DFT results

compound  space group  case  functional  remark  result  lab value
SrSnS₃  Amm2  external pressure of 1.5 GPa  DFT (PBE)  -  volume 24.8 Å³ per atom  -
GeSb₂SeTe₃  -  free-standing 2D crystal, +1.2% in-plane uniaxial strain perpendicular to the shortest lattice vector  DFT (PBE)  -  energy relative to the unstrained cell 0.736 meV/atom; uniaxial stress, positive in tension 0.912 N/m  -
Pb3ZrTi2O9  Cmmm  at 2 GPa  DFT (PBEsol)  -  volume 12.7 Å³ per atom  -
SmZnSi  P4/nmm  uniaxial strain ε = -3% along [100]  SevenNet-0 (machine-learned potential)  -  volume 20.2 Å³ per atom  -
lanthanum yttrium oxide (LaYO₃)  P3m1  uniaxial strain ε = +2% along [11-20]  DFT (PBEsol)  -  energy relative to the unstrained cell 1.141 meV/atom; uniaxial stress, positive in tension 1.433 GPa  -
Fe₃Co₂Ni₇  Amm2  uniaxial strain ∥ [001]: +2%, transverse dimensions constant  MACE-MPA-0 (machine-learned potential)  -  energy relative to the unstrained cell 4.538 meV/atom; uniaxial stress, positive in tension 6.299 GPa  -
AgCrO2  C2/m  -1% biaxial strain in the (100) plane  DFT (PBEsol)  -  longest distance from Ag to its first shell of neighbours 2.087 Å; strain normal to the (100) plane 1.090 %  -
TiCoNi₂Al₂  Amm2  uniaxial strain ε = +0.8% along [010]  DFT (PBEsol)  -  volume 12.3 Å³ per atom  -
AlB2-type magnesium diboride  P6/mmm  -  PET-OMAD-S (machine-learned potential)  -  bulk modulus 153 GPa  bulk modulus 151 GPa
Al₃PAs₂  Cmc2₁  uniaxial strain ε = +1.5% along [010]  HSE06@PBE  -  calculated band gap 2.32 eV  -
Ag₂VNbO₆  Fm-3m  -  DFT-LDA  -  calculated smallest direct gap 0.334 eV  -
Cu₂GaAlO₄  C2/m  -  r2SCAN meta-GGA  doubtful: it includes the strain energy of another functional's geometry  formation energy -1.93 eV per atom  -
ordered Hg₀.₅Zn₀.₅Te  R3m  +1% biaxial strain parallel to (0001)  rev-vdW-DF2  -  volume 33.6 Å³ per atom  -
Sn₂Si₅Ge₇  Imm2  29% unlike-species pairs, Imm2 ordering  r2SCAN meta-GGA  -  formation energy 0.05 eV per atom  -
CsSnIBr₂ perovskite  P4/mmm  -  B3LYP  -  calculated band gap 1.51 eV  CsSnIBr2 (alloy, Pm-3m): band gap 1.65 eV (optical absorption onset)
LaNiBN  P4/nmm  +1.5% biaxial strain parallel to (100)  r2SCAN meta-GGA  -  density of states within about 0.2 eV of the Fermi level 0.437 states/eV per atom  -